Computed values

HSE run on BaSnPCl (space group R3m) finished: computed smallest valence-to-conduction band gap at the same k-point = 1.599 eV
r²SCAN run on GaBBi2 (space group P3m1), neutral Ga interstitial, 36-atom cell finished: DOS near EF (about ±0.4 eV) = 0.244 states/eV per atom
PBE+D3(BJ) run on Ga2TeSe (space group R3m), two-dimensional crystal, 4 layers finished: computed smallest valence-to-conduction band gap at the same k-point = 0.457 eV; vs experiment: GaTe0.5Se0.5 (alloy, monoclinic, C2/m): band gap = 1.8 eV (nanostructure, photoluminescence)
GGA-PBE run on Hf3ZrN4 (space group Imm2), (100) surface plane, 7.9 Å film finished: average distance from each atom to its closest neighbor = 2.170 angstrom, extent of the slab's atomic coordinates along the surface normal = 6.295 angstrom, shortest nearest-neighbor distance = 2.066 angstrom
r²SCAN run on ScTiN2 (space group P4/mmm) (remark: doubtful: it includes the strain energy of another functional's geometry) finished: ΔE_mix vs. Fm-3m TiN and Fm-3m ScN = 38.16 meV per atom
GGA-PBEsol run on InGaScAlO6 (space group Cm) finished: ε∞ (isotropic average) = 3.963, zero-frequency electronic refractive index (directional average) = 1.991
r²SCAN run on TaVC2 (space group R-3m), Ti substituting for Ta, 1 in 7 finished: DOS near EF (about ±0.4 eV) = 0.404 states/eV per atom
GGA-PBEsol run on GeSiO4 (space group Cc), neutral Ge vacancy defect (site 1 of 2), 24-atom cell finished: total magnetization of the cell = 4 μB, largest atomic spin magnetic moment = 0.949 μB
LDA run on TaMoSe4 (space group P-6m2), Sb substituting for Ta, 1 in 4 finished: DOS near EF (about ±0.4 eV) = 0.261 states/eV per atom
MACE-MPA-0 (machine-learned potential) run on NaLi3C2O6 (space group C2/m) finished: V/N = 12.4 Å³/atom
revPBE+D3 run on GaAl2Sb3 (space group Imm2), (100) surface, 8.7 Å film finished: electron affinity = 3.78 eV
PBE+D3(BJ) run on zinc-blende AlAs (space group F-43m), (110) surface, 8.1 Å film finished: ionization energy = 5.32 eV; vs experiment: AlAs (F-43m): ionisation energy = 6 eV
GGA-PBE run on HfGa2-type TiAl2, (001) surface plane, 12.1 Å film finished: WF = 4.00 eV
GGA-PBEsol run on MgZnO2 (space group C2) finished: a-axis length = 4.574 angstrom, cell parameter along the b axis = 13.60 angstrom, c-axis lattice parameter = 4.574 angstrom
GGA-PBEsol run on Ti2TaNbSi8 (space group Cm), neutral Si vacancy defect (site 5 of 6), 24-atom cell, from the pure elements finished: E_f = 0.02 eV
MACE-MPA-0 (machine-learned potential) run on CuPt-ordered Ga2AsSb, neutral Sb antisite on the Ga site (next to 3 As and 1 Sb), 28-atom cell, from the pure elements finished: E_f = 1.10 eV
GGA-PBEsol run on stishovite (silica) finished: computed smallest valence-to-conduction band gap at the same k-point = 5.167 eV; vs experiment: optical gap = 8.75 eV (single crystal, 290 K, optical absorption threshold)
LDA+SOC run on Mo2SeTe3 (space group Pmm2) (remark: doubtful) finished: harmonic average of the effective mass of holes over crystal directions = 0.841 m₀
r²SCAN run on TaNb6C7 (space group R-3m), Bi substituting for Nb (site 1 of 3), 16.7% Bi (remark: doubtful: the average over energy may be far from the value at the Fermi level itself, and can even change the other way) finished: DOS near EF (about ±0.4 eV) = 0.331 states/eV per atom
GGA-PBE run on Pt2GeSi (space group Pmc2_1), (010) surface plane, 11.9 Å film finished: WF = 4.56 eV
PW91 run on tantalum trialuminide, thin (100)-oriented layer, about 8 Å thick, with Cu for the outermost Al finished: DOS near EF (about ±0.2 eV) = 0.904 states/eV per atom
GGA-PBE run on MgCd5Se6 (space group P3m1), neutral Se vacancy defect (site 3 of 6), 48-atom cell finished: computed largest energy gap near the Fermi level = 1.102 eV, computed gap between the highest occupied and lowest unoccupied levels = 1.102 eV
MACE-MPA-0 (machine-learned potential) run on In2GaAlO6 (space group P-6m2), neutral Al antisite on the In site, 30-atom cell, from the pure elements finished: E_f = -2.83 eV
HSE06@PBE run on M'-type yttrium tantalate, (010) surface plane, 5.4 Å film finished: computed bandgap energy = 6.64 eV; vs experiment: bulk YTaO4 (P2/c): band gap = 5.1 eV (powder, absorption edge and luminescence excitation)